Calculated properties

Crystal & Space group & Theory & Result & experiment \\
\hline
YbHg3 & P63/mmc, No. 194 & PBEsol & maximum-to-minimum directional resistivity ratio 1.04; electron-phonon resistivity at 300 K along the direction of highest conductivity 17.08 uOhm cm; square-wire resistivity ρ (w = 8 nm, T = 300 K) 30.7 uOhm cm; electron momentum relaxation time at 300 K (Drude model) 10.3 fs; plasma frequency (PBEsol) 5.24 eV; resistivity due to phonon scattering at 77 K, calculated with Ziman's formula 4.08 uOhm cm & - \\
delafossite CoPdO2 & R-3m, No. 166 & PBEsol & maximum-to-minimum directional resistivity ratio 233.21; electron-phonon resistivity at 300 K along the direction of highest conductivity 3.01 uOhm cm; electron momentum relaxation time at 300 K (Drude model) 83.7 fs; plasma frequency (PBEsol) 3.60 eV; resistivity due to phonon scattering at 77 K, calculated with Ziman's formula 0.60 uOhm cm; temperature coefficient of the phonon-limited resistivity at 300 K 0.38 % per K & plasma energy 4.09 eV (single crystal, in the basal plane, Drude fit to the optical conductivity) \\
YAl2Si2 & P-3m1, No. 164 & PBEsol & maximum-to-minimum directional resistivity ratio 9.36; electron-phonon resistivity at 300 K along the direction of highest conductivity 10.06 uOhm cm; square-wire resistivity ρ (w = 8 nm, T = 300 K) 19.6 uOhm cm; electron momentum relaxation time at 300 K (Drude model) 15.6 fs; plasma frequency (PBEsol) 4.68 eV; resistivity due to phonon scattering at 77 K, calculated with Ziman's formula 1.82 uOhm cm & - \\
NbPt2 & Immm, No. 71 & PBEsol & maximum-to-minimum directional resistivity ratio 4.54; electron-phonon resistivity at 300 K along the direction of highest conductivity 6.58 uOhm cm; square-wire resistivity ρ (w = 8 nm, T = 300 K) 10.8 uOhm cm & - \\
NiTe & R-3m, No. 166 & PBEsol & maximum-to-minimum directional resistivity ratio 1.90; electron-phonon resistivity at 300 K along the direction of highest conductivity 15.11 uOhm cm; square-wire resistivity ρ (w = 8 nm, T = 300 K) 25.0 uOhm cm; electron momentum relaxation time at 300 K (Drude model) 10.8 fs; plasma frequency (PBEsol) 5.02 eV; resistivity due to phonon scattering at 77 K, calculated with Ziman's formula 3.49 uOhm cm & - \\
CaRh2P2 & I4/mmm, No. 139 & PBEsol & maximum-to-minimum directional resistivity ratio 2.71; electron-phonon resistivity at 300 K along the direction of highest conductivity 31.44 uOhm cm; square-wire resistivity ρ (w = 8 nm, T = 300 K) 48.0 uOhm cm & - \\
rutile OsO2 & - & PBEsol & maximum-to-minimum directional resistivity ratio 1.18; electron-phonon resistivity at 300 K along the direction of highest conductivity 28.38 uOhm cm; square-wire resistivity ρ (w = 8 nm, T = 300 K) 48.5 uOhm cm; electron momentum relaxation time at 300 K (Drude model) 13.7 fs; plasma frequency (PBEsol) 3.46 eV; resistivity due to phonon scattering at 77 K, calculated with Ziman's formula 1.82 uOhm cm & - \\
1T-HfTe2 & - & PBEsol & maximum-to-minimum directional resistivity ratio 2.35; electron-phonon resistivity at 300 K along the direction of highest conductivity 49.55 uOhm cm & - \\
CoPdP & P4/nmm, No. 129 & PBEsol & maximum-to-minimum directional resistivity ratio 1.19; electron-phonon resistivity at 300 K along the direction of highest conductivity 21.43 uOhm cm; square-wire resistivity ρ (w = 8 nm, T = 300 K) 57.9 uOhm cm; electron momentum relaxation time at 300 K (Drude model) 32.8 fs; plasma frequency (PBEsol) 2.50 eV; resistivity due to phonon scattering at 77 K, calculated with Ziman's formula 3.71 uOhm cm & - \\
LiRh3 & Imm2 & PBEsol & maximum-to-minimum directional resistivity ratio 2.43; electron-phonon resistivity at 300 K along the direction of highest conductivity 7.70 uOhm cm; square-wire resistivity ρ (w = 8 nm, T = 300 K) 10.6 uOhm cm; electron momentum relaxation time at 300 K (Drude model) 10.5 fs; plasma frequency (PBEsol) 6.39 eV; resistivity due to phonon scattering at 77 K, calculated with Ziman's formula 1.51 uOhm cm & - \\
Ag3O & P-31m, No. 162 & PBEsol & maximum-to-minimum directional resistivity ratio 1.73; electron-phonon resistivity at 300 K along the direction of highest conductivity 26.45 uOhm cm; square-wire resistivity ρ (w = 8 nm, T = 300 K) 62.5 uOhm cm & - \\
CeB2 & P6/mmm & PBEsol & maximum-to-minimum directional resistivity ratio 1.31; electron-phonon resistivity at 300 K along the direction of highest conductivity 25.41 uOhm cm; square-wire resistivity ρ (w = 8 nm, T = 300 K) 36.4 uOhm cm; electron momentum relaxation time at 300 K (Drude model) 11.0 fs; plasma frequency (PBEsol) 3.84 eV; resistivity due to phonon scattering at 77 K, calculated with Ziman's formula 4.90 uOhm cm & - \\
HfTaAlC & P-6m2, No. 187 & PBEsol & maximum-to-minimum directional resistivity ratio 1.39; electron-phonon resistivity at 300 K along the direction of highest conductivity 23.37 uOhm cm; square-wire resistivity ρ (w = 8 nm, T = 300 K) 40.9 uOhm cm; electron momentum relaxation time at 300 K (Drude model) 15.8 fs; plasma frequency (PBEsol) 3.46 eV; resistivity due to phonon scattering at 77 K, calculated with Ziman's formula 3.27 uOhm cm & - \\